Pt6CuGa2 (space group P4_2/mnm, No. 136) by r²SCAN -> 450 nm reflectance 54 %, 550 nm reflectance 60 %, 633 nm reflectance 64 %, 650 nm reflectance 65 %
scheelite strontium tungstate (space group I4_1/a, No. 88) by r²SCAN shifted to the HSE06 gap -> long-wavelength refractive index 1.91, ε_inf 3.64, RI at 589 nm 1.94, birefringence in the long-wavelength limit 0.031, birefringence at a wavelength of 589 nm 0.032, Abbe value 41 [expt.: refractive index 1.8719 (at 589 nm, along c)]
KAsSeO6 (space group P312, No. 149) by r²SCAN shifted to the HSE06 gap -> long-wavelength refractive index 1.75, ε_inf 3.07, RI at 589 nm 1.78, birefringence in the long-wavelength limit 0.083, birefringence at a wavelength of 589 nm 0.091, Abbe value 45
TmBi2O4Br (space group P4/mmm) by r²SCAN shifted to the HSE06 gap -> long-wavelength refractive index 2.27, ε_inf 5.15, RI at 589 nm 2.36, birefringence in the long-wavelength limit 0.079, birefringence at a wavelength of 589 nm 0.079, direct absorption onset at α = 1 μm⁻¹ 3.07 eV
AlRhCl6 (space group C2) by r²SCAN+rVV10 -> mean atoms-in-molecules (AIM) basin volume for Al 4.1 Å³, mean atoms-in-molecules (AIM) basin volume for Rh 13.1 Å³, mean atoms-in-molecules (AIM) basin volume for Cl 26.4 Å³
BiMgO2F (space group P2_1/m, No. 11) by r²SCAN -> hole effective mass at 7° from [101] 3.7 m0, mh* along b 4.0 m0, valence-band hole effective mass at an angle of 24° to a 7.7 m0
Y2Cu2Al3 (space group C2/m) by r²SCAN -> interband ε2 at 3 eV 11, interband ε2 at 5 eV 8.1
K3TlPa2Te6 (space group C2/m, No. 12) by r²SCAN+rVV10 -> b-axis electron effective mass 7.2 m0, effective mass of electrons at an angle of 13° to the normal of the ab plane 20 m0
Mg2Co2Sn (space group P4/mbm, No. 127) by r²SCAN -> plasma energy 2.16 eV, square root of the mean-square Fermi velocity 2.01 ×10⁵ m/s, bulk resistivity × electron mean free path 24.5 ×10⁻¹⁶ Ω m², minimum plasma energy ħω_p 1.18 eV, maximum Drude plasma frequency 2.50 eV, electrical resistivity times electron mean free path (ρ·λ) for transport along the best axis 19.2 ×10⁻¹⁶ Ω m²
Zr2Pd9Bi (space group P4/mmm, No. 123) by r²SCAN -> 450 nm reflectance 63 %, 550 nm reflectance 62 %, 633 nm reflectance 55 %, 650 nm reflectance 55 %
ScZrFeCu (space group F-43m) by r²SCAN -> shortest Sc–Cu bond length 2.78 Å, shortest Sc–Fe bond length 2.78 Å, shortest Zr–Fe bond length 2.78 Å
Na2Cd3Si3O10 (space group C2/c, No. 15) by r²SCAN -> mean atoms-in-molecules (AIM) basin volume for Na 8.6 Å³, mean atoms-in-molecules (AIM) basin volume for Cd 15.4 Å³, mean atoms-in-molecules (AIM) basin volume for Si 2.8 Å³, mean atoms-in-molecules (AIM) basin volume for O 15.9 Å³
Ca2AgGa5 (space group Cmcm, No. 63) by r²SCAN -> N_3d(EF) of Ca in states/(eV·Ca atom) 0.36, N_4d(EF) of Ag in states/(eV·Ag atom) 0.036, N_4s(EF) of Ga in states/(eV·Ga atom) 0.049, N_4p(EF) of Ga in states/(eV·Ga atom) 0.27
CsIOF4 (space group Pnma, No. 62) by r²SCAN -> calculated lowest direct bandgap including spin-orbit interaction 5.49 eV
Ba4ZrTi3O12 (space group I4mm, No. 107) by r²SCAN -> mass density 6.06 g cm⁻³
Ca8Bi5I (space group I-4, No. 82) by r²SCAN+rVV10 -> formation energy per atom -1.17 eV/atom
Nb4SnGeC2 (space group P-6m2, No. 187) by r²SCAN -> calculated SOC-corrected band gap 0.00 eV
Ba2Zn6Ga3 (space group P-62m, No. 189) by r²SCAN -> interband ε2 at 0.5 eV 86, interband ε2 at 0.75 eV 59, interband ε2 at 1 eV 38, interband ε2 at 1.25 eV 28, interband ε2 at 1.5 eV 15, interband ε2 at 2 eV 22
Ga3AlBr6 (space group Cmc21) by r²SCAN+rVV10 -> electron band mass 1.00 m0
La2Ir3CuSb4 (space group P-4m2) by r²SCAN -> interband ε2 at 3 eV 11, interband ε2 at 5 eV 8.4
PrHg (space group Pm-3m) by r²SCAN -> bulk elastic modulus 61 GPa
PdGe3Te4 (space group Imm2, No. 44) by r²SCAN+rVV10 -> 450 nm reflectance 72 %, 550 nm reflectance 72 %, 633 nm reflectance 73 %, 650 nm reflectance 74 %
Sr3NiRhO6 (space group R-3c) by r²SCAN+U -> Pugh ratio (K/G) 2.06, longitudinal speed of sound 5.80 km s⁻¹, shear sound velocity 3.14 km s⁻¹, average elastic wave velocity vm 3.51 km s⁻¹, T_Debye 440 K, minimum lattice thermal conductivity 1.2 W/(m K) [expt.: Debye temperature 290 K (polycrystal, calorimetric, relaxation calorimetry)]
Ba2HfVS6 (space group Fm-3m) by r²SCAN -> C_abs/V of a small sphere in water (400–700 nm) 10 μm²/μm³, C_abs/V of a small sphere in water (700–1350 nm) 4.8 μm²/μm³